First-principles data

r2SCAN+D4 gives rhombohedral LiSb₂Te₄ (R-3m) a volume of 30.0 Å³ per atom.

a search for surface states (r2SCAN+rVV10) gives orthorhombic AgSbS (Pnma) (remark: may differ on a face or cut of like energy; a narrow gap among heavy atoms, without spin-orbit coupling) a calculated reach of empty surface states into the gap of 0.00 eV, a calculated reach of filled surface states into the gap of 0.00 eV and a calculated part of the gap that surface states fill of 0.00 eV.

r2SCANh gives monoclinic Ba₂GeTe₂Se₂ (P2₁/m) a calculated least direct gap of 1.75 eV, a calculated band gap with spin-orbit coupling of 1.62 eV, a density of 5.20 g/cm³ and an energy above competing phases of -11 meV/atom.

r2SCAN+rVV10 gives tetragonal Ag₂CuTaTe₄ (silver copper tantalum telluride) (P-42m) a bulk modulus of 27 GPa.

r2SCAN+rVV10 gives Tb2SnSe4 (P2/m) a volume of 28.9 Å³ per atom.

r2SCAN+rVV10 predicts that tetragonal Na₂HgSiTe₄ (I-42m) has a volume of 29.2 Å³ per atom.

r2SCAN+rVV10 predicts that Zn2TeSe (R3m) has a formation energy of -0.65 eV per atom.

r2SCAN+rVV10 gives the (331) face of fcc Ir (Fm-3m) a work function of 5.17 eV. In experiments on Ir (Fm-3m), the work function is 5.6 eV (approximate, effective work function of electrode).

DFT (r2SCAN) gives the (011) surface of La3Pd4Zn4 (Immm) a work function of 2.98 eV.

DFT (r2SCAN) gives the (110) surface of NaCu3Ru4O12 (Im-3) a surface energy of 1.44 J/m².

G0W0 from r2SCAN gives alpha-Si₃N₄ a calculated band gap by G0W0 of 7.01 eV. As measured, it has an optical gap of 5.6 eV (powder, diffuse reflectance edge).

r2SCAN+rVV10 gives CaZn7O8 (P3m1) a magnetic moment of 0.00 μB per atom.

DFT (r2SCAN) predicts that tetragonal Ag₂MgSiSe₄ (I-42m) has a bulk modulus of 54 GPa.

DD-RSH-CAM with spin-orbit coupling gives monoclinic Bi₂Ge₂O₇ (C2/m) a calculated excess of the least direct gap over the band gap by DD-RSH-CAM of 0.00 eV.

hybrid DFT (HSE06) predicts that Ba2ZnWO6 (Fm-3m) has a volume of 13.4 Å³ per atom. In the lab, it shows a volume of 13.37 Å³/atom (diffraction).

DFT (r2SCAN) predicts that AgGaGe2Se6 (Cc) has a magnetic moment of 0.00 μB per atom.